Calculated properties

TiNbV₃Mo in R3m; PBEsol; volume per atom: 15.0 Å3/atom
Zn₃BeS₄ in R3m; r2SCAN; highest principal lattice thermal conductivity (LTC) at room temperature from an r2SCAN phonon BTE calculation: 19.30 W/(m·K); κL(isotopically pure)/κL(natural) − 1 (r2SCAN, 300 K): 7.0 %
Rh₃Ir₅Sb₈Se₆S₂ in P1; r²SCAN with the gap of HSE06, with independent particles; film extinction coefficient at 365 nm: 2.33; real part of the film's complex refractive index at 365 nm: 4.08
Ru₂NbGe in Fm3̄m, (331) surface; PBEsol; surface energy: 1.67 J m-2
Cu₂MgO₄ in Pbcm; r2SCAN; net spin moment: 0.00 Bohr magnetons per atom
RbAg₂Au₃ in Cmmm; r2SCAN; rigidity modulus: 26 GPa; Young's modulus E: 70 GPa
BPH₄ in Pmmn; r²SCAN+rVV10; crystal density: 1.26 g/cm^3; E_hull (compound itself excluded from the hull): 9 meV atom⁻¹; cohesive energy of the solid: 3.37 eV/atom
Rb₂PdBi₂ in Cmcm; r²SCAN+rVV10; volume per atom: 36.3 Å3/atom
Hf2TiSiO8 in I-4; r2SCAN; crystal density: 7.62 g/cm^3; E_hull (compound itself excluded from the hull): 40 meV atom⁻¹; cohesive energy of the solid: 7.20 eV/atom
CdV₂O₆ in C2/m, temperature: 300; Boltzmann equation in PET-MAD, on a structure that the potential relaxed and DFT didn't; coherence (tunnelling) conductivity normalised to total κL at room temperature (BTE, MLIP force constants): 11.24 %; Γ_4ph/Γ_total of heat-carrying modes (300 K, BTE, ML potential): 7.8 %; mean free path above which phonons carry half of the heat at room temperature (Boltzmann transport, machine-learned potential): 4.7 nm; lattice contribution to the a-axis thermal conductivity at room temperature (MLFF + BTE): 2.86 W/(m·K); lattice thermal conductivity along the b axis at room temperature from the Boltzmann transport equation with a machine-learning potential: 6.51 W/(m·K); κL along c at room temperature (MLIP-BTE): 2.89 W/(m·K)
Ir₂Be₃ in I4/mmm, (001) surface; PBEsol; surface energy: 1.63 J m-2
V2SiO5 in Fddd; r2SCAN (remark: the crystal is unstable); negative of the reaction energy with ice: 0.20 eV per molecule
K3NaNi2O4 in C2/m; r²SCAN+U; rigidity modulus: 17 GPa; Young's modulus E: 44 GPa
Ga₅As₅H₅I₂BrCl₂ in Pmn2₁; r²SCAN with independent particles and HSE06's gap; spread of the absorption onset energy E_onset between polarisations: 1.11 eV; high-frequency dielectric constant ε∞ in the independent-particle approximation: 5.42; photovoltaic efficiency limit for an absorber thickness of 500 nm: 8.8 %; optical absorption coefficient α at 589 nm: 0.00 per μm
Be3Sn2P4Se in P1; HSE06; minimum direct CB1–CB2 splitting near the CBM (HSE06, up to 5 eV): 0.14 eV
Nb₂Mo₂SiC₃ in P6₃/mmc; r2SCAN; formation energy from the elements: -0.38 eV/atom
LiAlGeSi₆As₂ in P3m1, temperature: 300; HSE06; lattice contribution to the thermal conductivity at room temperature, maximum over all directions (Boltzmann transport, HSE06): 36.98 W/(m·K); mean phonon thermal conductivity κph at room temperature for isotopically pure material (Boltzmann transport, HSE06): 27.11 W/(m·K); four-phonon scattering rate normalized to the total rate for heat-carrying phonons at room temperature (BTE at the HSE06 level): 8.9 %; phonon mean-free-path at a normalised accumulated thermal conductivity of 0.5 at room temperature (Peierls–Boltzmann equation, HSE06): 90.7 nm; κL along a at room temperature (HSE06, BTE): 36.98 W/(m·K); lattice thermal conductivity along the b axis at room temperature from the Boltzmann transport equation with HSE06: 36.98 W/(m·K)
ordered Sn₀.₁₂₅Ge₀.₇₅Si₀.₁₂₅ in I4̄2m; r2SCAN; crystal density: 5.09 g/cm^3; E_hull (compound itself excluded from the hull): 28 meV atom⁻¹; cohesive energy of the solid: 3.87 eV/atom
Nb7V2O10 in P4/mmm; Meep, on r²SCAN+U; extinction ratio of the wire-grid polarizer at 365 nm: 21.6 dB; WGP transmittance T at λ = 365 nm: 65 %
MgSc₅S₆ in P3̄m1; r2SCAN; incompressibility: 100 GPa
Sr3Mg3Mn2Pt4O18 in C2/m; r2SCAN (remark: the magnetic order is undecided); net spin moment: 0.20 Bohr magnetons per atom
BiNbO₄ in C2/c; r²SCAN+rVV10; rigidity modulus: 55 GPa; Young's modulus E: 148 GPa
FeSbTe in P21/c; r2SCAN; crystal density: 7.91 g/cm^3; E_hull (compound itself excluded from the hull): 82 meV atom⁻¹; cohesive energy of the solid: 3.17 eV/atom; DOS at the Fermi level: 0.13 per eV per atom; vs experiment: density = 7.97 g/cm³ (arsenopyrite type, 298 K, X-ray density)
CuW₂N₃ in P3̄m1; r2SCAN; formation energy from the elements: -0.34 eV/atom
Ca2SnSiO4I2 in P-1; HSE06; calculated energy band gap: 4.20 eV
In2ZrSe3 in P21/m; r²SCAN+rVV10; net spin moment: 0.00 Bohr magnetons per atom
Zn₃WN₄ in P4̄3m; r2SCAN; formation energy from the elements: -0.39 eV/atom
cubic ReO₃; the Boltzmann equation for a metal (on r²SCAN's electron-phonon coupling, with PBEsol's spin-orbit correction); conduction-electron mean free path at room temperature calculated with r2SCAN plus any correction for spin-orbit interaction: 21.9 nm; phonon-limited electrical resistivity at room temperature: 6.43 μΩ cm; r2SCAN square-wire resistivity ρ (w = 8 nm, T = 300 K, any SOC correction included): 14.3 μΩ cm; τ_Drude (300 K, r2SCAN, SOC-corrected where applicable): 23.5 fs; ratio of worst-direction to best-direction resistivity in r2SCAN, after any SOC correction: 1.00; phonon-limited resistivity at room temperature along the most conductive direction (r2SCAN, with any spin-orbit correction): 6.43 μΩ cm; vs experiment: resistivity = 9.2 μΩ cm (295 K)
CuCd2Se2I in P3m1, temperature: 300; Boltzmann equation in PET-MAD, on a structure that the potential relaxed and DFT didn't; orientationally averaged κph at room temperature from the BTE with MLIP force constants: 2.30 W/(m·K); lattice thermal conductivity (LTC) along the highest-LTC direction, MLFF-based BTE, 300 K: 2.49 W/(m·K); Boltzmann-transport lattice thermal conductivity κl along the poorest-conducting direction at room temperature from a machine-learned force field: 1.93 W/(m·K); ratio of maximum to minimum directional lattice thermal conductivity at room temperature from the Boltzmann transport equation with a machine learning interatomic potential: 1.29; isotropic average of κl at room temperature in the absence of isotopic disorder (MLFF-based Boltzmann transport calculation): 2.32 W/(m·K); average phonon linewidth-to-frequency ratio at room temperature from the Boltzmann transport equation with a machine-learned interatomic potential: 6.14 %
Ca₂Cu₃Zn₈Al₆ in R3̄m; r2SCAN; rigidity modulus: 60 GPa; Young's modulus E: 147 GPa
L21 Co₂FeSi; r2SCAN; formation energy from the elements: -0.42 eV/atom; vs experiment: formation enthalpy = -154 kJ/mol (powder, 298 K, high-temperature direct synthesis calorimetry)
NaCu3TiSe4 in P-43m, temperature: 300; derived from AMSET without the carriers' screening of phonons (r²SCAN's bands fitted to HSE06's, with spin-orbit coupling), and from the phonons' Boltzmann equation (r²SCAN); maximum n-type thermoelectric figure of merit at room temperature using the computed κL: 0.25